ordered GaSb0.5P0.5 [P-4m2]
functional: DFT (PBE)
volume per atom: 25.2 Å³/atom

B1 silver chloride
functional: DFT (PBEsol)
volume per atom: 20.2 Å³/atom
lab value: volume 21.33 Å³/atom (diffraction)

TaW2N3 [Pm]
functional: DFT (PBEsol)
volume per atom: 10.2 Å³/atom

2H-zinc selenide
functional: PET-MAD-S 1.6 (machine-learned potential)
volume per atom: 22.8 Å³/atom
lab value: volume 22.39 Å³/atom (diffraction)

In2GaP3 [I-4m2]
functional: DFT (PBEsol)
volume per atom: 23.5 Å³/atom

Li4Al3GaO8 [C2]
functional: DFT (PBE)
volume per atom: 10.9 Å³/atom

rock-salt barium telluride [Fm-3m]
functional: DFT (PBE)
volume per atom: 44.2 Å³/atom
lab value: volume 42.62 Å³/atom (diffraction)

ordered Mg0.5Hg0.5Se0.75S0.25 [Fmm2]
functional: PET-OMat-S+D3(BJ) (machine-learned potential)
volume per atom: 26.6 Å³/atom

BaPbTi2O6 [Imm2]
functional: revPBE
volume per atom: 13.7 Å³/atom

TiTaAl4 [Amm2]
functional: DFT (LDA)
volume per atom: 15.3 Å³/atom

TaWO4 [Cmmm]
functional: DFT (PBE)
volume per atom: 11.6 Å³/atom

ordered Mg0.5Zn4.5SnO6 [P31m]
functional: MACE-MPA-0 (machine-learned potential)
volume per atom: 13.3 Å³/atom

hcp zinc [P6_3/mmc]
functional: PET-OMat-S (machine-learned potential)
volume per atom: 15.1 Å³/atom
lab value: volume 15.21 Å³/atom (diffraction)

K2NaAlP2 [Ibam]
functional: DFT (PBE)
volume per atom: 25.8 Å³/atom

rhombohedral antimony triselenide
functional: PBE+D4
volume per atom: 26.2 Å³/atom
lab value: Sb2Se3 (Pnma): volume 26.92 Å³/atom (diffraction)

CuNi11Al4 [Pm-3m]
functional: EAM (force field)
volume per atom: 12.4 Å³/atom

Co2PtNi9 [P-3m1]
functional: DFT (PBE)
volume per atom: 11.4 Å³/atom

ordered Hf0.5Zr0.25Ti0.25O2 [P-42m]
functional: PET-OMAD-S (machine-learned potential)
volume per atom: 10.6 Å³/atom

ScAlN2 [C2/m]
functional: DFT (PBEsol)
volume per atom: 9.9 Å³/atom

Tl3As5O9 [P31m]
functional: rev-vdW-DF2
volume per atom: 19.5 Å³/atom

TaCo2Al [P4/mmm]
functional: EAM (force field)
remark: doubtful: it relaxed to a cell whose proportions differ from the given one's by over 8%
volume per atom: 14.1 Å³/atom

V (vanadium) [Im-3m]
functional: MACE-MPA-0 (machine-learned potential)
volume per atom: 13.2 Å³/atom
lab value: volume 13.86 Å³/atom (diffraction)

V4Fe4BiAs3 [P-43m]
functional: DFT (r2SCAN)
volume per atom: 14.4 Å³/atom

C2Si [P3m1]
functional: DFT (PBEsol)
volume per atom: 8.9 Å³/atom

wurtzite cadmium selenide
functional: SevenNet-l3i5 (machine-learned potential)
volume per atom: 30.0 Å³/atom
lab value: volume 28.05 Å³/atom (diffraction)

ordered Ge0.5Si0.5O2 [C222_1]
functional: SevenNet-0 (machine-learned potential)
volume per atom: 15.4 Å³/atom

LaYTaNbO8 [C2]
functional: DFT (PBEsol)
volume per atom: 12.8 Å³/atom

Mn3ZnF8 [P2/m]
functional: LDA+U
volume per atom: 11.7 Å³/atom

ordered Cd0.75Zn0.25O [Pmmm]
functional: MACE-MPA-0 (machine-learned potential)
volume per atom: 12.8 Å³/atom

Sn5PbCd2Se2Te6 [Fmmm]
functional: DFT (PBEsol)
volume per atom: 28.9 Å³/atom

C15 KBi2
functional: DFT (PBEsol)
remark: doubtful: the k-mesh, or the interpolation on it, may be too coarse
volume per atom: 34.7 Å³/atom

Hf3SnSe2S6 [C2/m]
functional: r2SCAN+D3(BJ)
volume per atom: 23.5 Å³/atom